When RbIrTe2 (P-3m1) is calculated with PET-OMAD-S (machine-learned potential), the lowest q = 0 optical phonon frequency ν_opt (minus sign if imaginary) is 62.39 cm^-1, the κl,avg (300 K) is 4.668 W m⁻¹ K⁻¹, the phonon thermal conductivity κph in the plane normal to c at room temperature is 6.290 W m⁻¹ K⁻¹, the c-axis component of the lattice thermal conductivity tensor at room temperature is 1.423 W m⁻¹ K⁻¹ and the isotopically pure lattice thermal conductivity κ_pure at room temperature, averaged over x, y and z is 4.728 W m⁻¹ K⁻¹.
We ran DFT (LDA) on α-tin (Fd-3m, no. 227) (remark: without LO-TO splitting) and found that its highest optical phonon frequency at Γ is 193 cm^-1. Experiment gives Sn (diamond cubic (alpha-Sn), Fd-3m) a highest zone-centre phonon of 198 cm⁻¹ (film, 300 K, Raman spectroscopy).
We ran DFT-PBEsol on geikielite (MgTiO3) (R-3) (-3.6% uniaxial strain along [1-100], other dimensions held) and found that its total energy per atom referenced to zero strain is 14.29 meV atom⁻¹ and its uniaxial stress (tension positive) is -12.77 GPa.
When CsNa2InCl6 (R3, no. 146) is calculated with PET-OMAD-S (machine-learned potential), the lowest q = 0 optical phonon frequency ν_opt (minus sign if imaginary) is 58.60 cm^-1.
We ran HSE06+BSE on LiHfIrSn (F-43m, no. 216) and found that its refractive index at λ = 589 nm from the Bethe–Salpeter equation is 4.653.
We ran PET-OMat-S (machine-learned potential) on SrAlSn (P-6m2, no. 187) and found that its formation energy from the elements is -0.40 eV/atom.
We ran DFT-PBEsol on AlB4N5 (I-4m2) and found that its low-frequency dielectric constant is 8.6.
We ran DFT-r2SCAN on Ge3Se5O (P1, no. 1) and found that its electron band mass is 0.63 m_e.
When HfMoSi2C4 (P3m1, no. 156) (-2% (0001) biaxial strain) is calculated with DFT-r2SCAN, the total energy per atom referenced to zero strain is 13.13 meV atom⁻¹ and the average in-plane normal stress (+ tensile, − compressive) is -8.636 GPa.
When RuPt2Au (P4/mmm, no. 123) is calculated with DFT-PBEsol, the orientationally averaged ρλ figure of merit is 6.731 10⁻¹⁶ Ω m², the basal-plane ρλ is 5.783 10⁻¹⁶ Ω m², the ρλ along the c-axis is 10.02 10⁻¹⁶ Ω m², the isotropic Poisson ratio (VRH) is 0.347, the longitudinal sound speed in the polycrystalline material is 4.444 km s⁻¹ and the isotropic aggregate VS is 2.153 km s⁻¹.
We ran EV93 on zinc metavanadate (Amm2, no. 38) and found that its ⟨ε∞⟩ is 3.942 and its mean long-wavelength refractive index is 1.985.
We ran DFT-r2SCAN on layered perovskite strontium pyroniobate (Cmc21, no. 36) and found that its volume is 13.9 Å³/atom. As measured, it has a volume of 13.58 Å³/atom (diffraction).